SevenNet-l3i5 (machine-learned potential) gives TiSn3S4Se4 (C2/m) (+1% biaxial strain in the (010) plane) a strain energy E_s of 0.896 meV atom⁻¹ and a mean in-plane normal stress in the tension-positive convention of 0.558 GPa. PBEsol predicts that rhombohedral Al4Zr2C5 (No. 166) (-1.5% biaxial strain in the (0001) plane) has a V/N of 12 A^3/atom. Experiment gives unstrained Al4Zr2C5 (R3m) a volume of 11.86 Å³/atom (diffraction). rigid-ion Morse (force field) gives tetragonal Ba3ZrSn2O9 (No. 123) (remark: without LO-TO splitting) a highest phonon wavenumber at q = 0 (without LO–TO splitting) of 864 1/cm. AM05 predicts that orthorhombic Cs3RbF4 (No. 65) (-0.75% uniaxial strain along [100]) has a theoretical bandgap energy of 5.3 eV. PBE gives Al4PAs3 (Amm2) a ρ of 3.305 g cm⁻³ and an average nearest-neighbour interatomic distance of 2.436 Å. HSE06 predicts that ScGaAs2 (P3m1) has a theoretical E_g^dir of 1.542 eV. PBE gives orthorhombic Ba2SrTi3O9 (No. 25) a unit-cell parameter a of 3.964 Å, a length of lattice vector b of 11.89 Å, a c-axis length of 4.135 Å, a ρ of 5.536 g cm⁻³ and an average nearest-neighbour interatomic distance of 2.075 Å. PBE predicts that ZrHfN (Pmn21) (on the lattice of ZrTiN) has an average nearest-neighbour interatomic distance of 2.162 Å and an average distance from the Hf site to its 3 nearest neighbors of 2.167 Å. PBEsol gives trigonal HfNbSi2C4 (No. 156) (-0.75% uniaxial strain along [0001]) a V/N of 13 A^3/atom. PBE predicts that orthorhombic Li2AgF4 (No. 65) (remark: doubtful: the average over energy may be far from the value at the Fermi level itself, and can even change the other way) has a DOS within ~0.2 eV of E_F of 0.672 states/eV per atom. PBE+D3(BJ) predicts that monoclinic WRe2SnTe8 (No. 6) (at 4 GPa) has a DOS within ~0.4 eV of E_F of 0.558 states/eV per atom. PBEsol gives orthorhombic ZrSi3O8 (No. 42) (-1.5% biaxial strain in the (100) plane) a V/N of 20 A^3/atom. PBE gives CoAgAl2 (P4/mmm) (at 6 GPa) a DOS within ~0.2 eV of E_F of 0.339 states/eV per atom, a Fermi-surface average of v_F of 6.361 10⁵ m/s, a degree of spin polarisation around E_F of 9.84 % and a maximum local spin moment of 0.486 Bohr magnetons. revPBE predicts that hexagonal Pd6Ge2Si (No. 174) has a DOS within ~0.2 eV of E_F of 0.219 states/eV per atom. GFN1-xTB (tight binding) predicts that monoclinic In6P5As (No. 6) has a V/N of 27 A^3/atom. PBE predicts that Fe2Co2Ni (C2/m) has a magnetic moment of 1.8 Bohr magnetons per atom. MACE-MPA-0 (machine-learned potential) predicts that Cu2P2Se7 (C2/m) has a lowest zone-centre optic mode frequency (negative when imaginary) of -120.6 1/cm. MACE-MPA-0 (machine-learned potential) predicts that La2ScGaO6 (P4/mmm) (remark: without LO-TO splitting) has a highest phonon wavenumber at q = 0 (without LO–TO splitting) of 711 1/cm. PBEsol predicts that tetragonal Pb2HgSn2Te5 (No. 99) (+2% biaxial strain in the (001) plane, other dimensions held) (remark: doubtful: the k-mesh, or the interpolation on it, may be too coarse) has a DOS within ~0.2 eV of E_F of 0.333 states/eV per atom, a strain energy E_s of 8.532 meV atom⁻¹ and a mean in-plane normal stress in the tension-positive convention of 2.131 GPa. PBEsol predicts that LiCoOSe (R3m) has a formation enthalpy of -1.0 eV per atom. PET-OMat-S (machine-learned potential) predicts that rhombohedral CoNiAl4 (No. 166) has a bulk modulus B_0 of 111 GPa. LDA gives diamond-cubic Ge (Fd-3m) (remark: without LO-TO splitting) a highest phonon wavenumber at q = 0 (without LO–TO splitting) of 295 1/cm. Experimentally, it has a highest zone-centre phonon of 301 cm⁻¹ (Raman spectroscopy). PBEsol gives a two-dimensional structure of MoSSe (remark: doubtful) a CBM depth below vacuum of 3.6 eV. PBEsol predicts that tetragonal BaPd2P2 (No. 139) (started as C2/m) has a formation enthalpy of -0.8 eV per atom. PBEsol gives monoclinic Ge3Si3N8 (No. 6) (+4.5% shear strain between [100] and [010]) an electron band mass of 0.37 m0. PBEsol predicts that monoclinic LiCrS2 (No. 12) has a hole eff. mass (directional harmonic avg.) of 1.528 m0, an isotropic shear modulus μ (Hill approximation) of 45.17 GPa, an aggregate Young's modulus Y (VRH) of 110.6 GPa, a maximum local spin moment of 2.656 Bohr magnetons, a Voigt-Reuss-Hill Poisson ratio ν_VRH of 0.225 and a longitudinal acoustic velocity (polycrystalline average) of 6.094 km s⁻¹. In experiments on LiCrS2 (P-3m1), the ordered moment is 2.26 μB (for Cr, by neutron scattering). PBE+D3(BJ) predicts that monoclinic Sn4S5Se3 (No. 8) (at 4 GPa) has a V/N of 22 A^3/atom. PBE predicts that tetragonal iron(II) sulfide (FeS) (No. 119) has a DOS within ~0.4 eV of E_F of 1.120 states/eV per atom, a maximum zone-centre vibrational frequency of the computational cell of 362.6 1/cm and a maximum local spin moment of 2.279 Bohr magnetons. When FeS (hexagonal) is measured, the ordered moment is 4 μB (for Fe, neutron diffraction). HSE06@PBE gives monoclinic In4Ga2P5As (No. 6) a theoretical bandgap energy of 1.0 eV. PET-OMat-S+D3(BJ) (machine-learned potential) gives tetragonal CsLiCoF4 (No. 123) (at 3 GPa) a V/N of 15 A^3/atom. WC predicts that Cu2PbGeS4 (I-4) (+2.4% biaxial strain in the (001) plane) has a hole eff. mass (directional harmonic avg.) of 0.790 m0. PBE predicts that trigonal Ga2NP (No. 156) (on the lattice of Al2NP) has a lowest zone-centre optic mode frequency (negative when imaginary) of 84.31 1/cm.